Compound  Symmetry  System  Functional  Remark  Result  measured
tetragonal NbW2  I4/mmm  (001) biaxial strain, ε∥ = -1.6%  PBE  -  unit-cell parameter a 3.164 angstrom; c-axis length 9.805 angstrom  -
Al6SbAs5  P31m  (10-10) surface, 6.1 Å film  PBEsol  -  electron affinity 4.5 eV  -
Mg2CdZn3O6  R3  -  RPBE  -  E_f -1.6 eV/atom  -
trigonal CaV2As2  P-3m1  (11-20) surface, d_slab = 5.9 Å  PBE  -  mean nearest-neighbor separation 2.493 angstrom; film thickness measured between the outermost atomic centers 4.641 angstrom; smallest interatomic separation 2.218 angstrom  -
orthorhombic Rh2Sn  Pnma  (0 1 0) surface, d_slab = 4.2 Å  SevenNet-l3i5 (machine-learned potential)  -  surface energy γ 1.3 J/m²  -
MnO (manganese monoxide)  -  (110) slab, around 9 Å in thickness  PBE  not the ground state  unit-cell parameter a 3.144 angstrom; b 4.447 angstrom; mean nearest-neighbor separation 2.131 angstrom; geometric thickness (center to center of the outermost atoms) 7.659 angstrom  -
orthorhombic indium monosulfide  -  (0 0 1) surface, d_slab = 3.9 Å  HSE06  -  computed direct gap Eg,dir 2.321 eV  bulk InS (orthorhombic, Pnnm): smallest direct gap = 2.58 eV (single crystal, 10 K, optical absorption)
rhombohedral boron nitride  -  two-dimensional crystal, 1 layer thick  MS2  -  electron affinity 1.0 eV  BN (cubic, F-43m): electron affinity = -0.3 eV
triclinic Sr6Si4Sb7Se  P1  short dopant–dopant distance  rev-vdW-DF2  doubtful: it includes the strain energy of another functional's geometry  E_int of the pair (< 0 for attraction) 0.749 eV  -
monoclinic ZrTiO4 (zirconium titanate)  P2/c  (0 0 1) surface, d_slab = 5.2 Å  PBE  -  mean nearest-neighbor separation 1.902 angstrom; film thickness measured between the outermost atomic centers 3.653 angstrom; smallest interatomic separation 1.777 angstrom  -
ZrSn2Se3S3  -  two-dimensional crystal  LDA  -  computed bandgap 0.4 eV  -
trigonal NbMo2  P-3m1  +2.4% biaxial strain in the (0001) plane ({111} of the parent cubic lattice)  LDA  -  density of states within about 0.4 eV of the Fermi energy 0.581 states/eV per atom  -